{"compound": "Pb₄Ga₄GeS₁₂", "space_group": "P4̄2₁c", "system": "ε_biax = +1.2% in the (001) plane", "method": "r2SCAN", "mean atomic volume [Å³ per atom]": 24.5, "experiment": "unstrained Pb4Ga4GeS12 (P-421c): volume = 23.43 Å³/atom (293 K, diffraction)"}
{"compound": "Mn₂V₃GaS₈", "space_group": "R3̄m", "method": "MACE-MPA-0 (machine-learned potential)", "remark": "not the ground state", "formation energy per atom [eV per atom]": -0.75}
{"compound": "Cs2ZnI4", "space_group": "P21/m", "method": "PBEsol", "density [g/cm³]": 4.400, "average nearest-neighbor distance ⟨dNN⟩ [Å]": 2.949, "length of lattice vector a [Å]": 7.697, "length of lattice vector b [Å]": 8.113, "unit-cell edge length c [Å]": 10.77, "β angle of the conventional unit cell [degrees]": 109.7}
{"compound": "PdPt₃In₄", "space_group": "Im3̄m", "method": "SCAN+rVV10", "density of states N(E) averaged over approximately EF ± 0.2 eV [states/eV per atom]": 0.316}
{"compound": "Sr2Cu2Al", "space_group": "R-3m", "method": "OFR2", "remark": "doubtful: it includes the strain energy of another functional's geometry", "formation energy per atom [eV per atom]": -0.18}
{"compound": "ThRhAs", "space_group": "F-43m", "method": "HSE06", "average electron effective mass [m_e]": 0.25}
{"compound": "MgV2B6", "space_group": "P6/mmm", "method": "GAM", "density of states N(E) averaged over approximately EF ± 0.2 eV [states/eV per atom]": 0.261}
{"compound": "Rb₂MoOCl₅", "space_group": "I4mm", "system": "ε_biax = -1% in the (110) plane", "method": "LDA", "max. atomic spin moment ms [μB]": 0.764}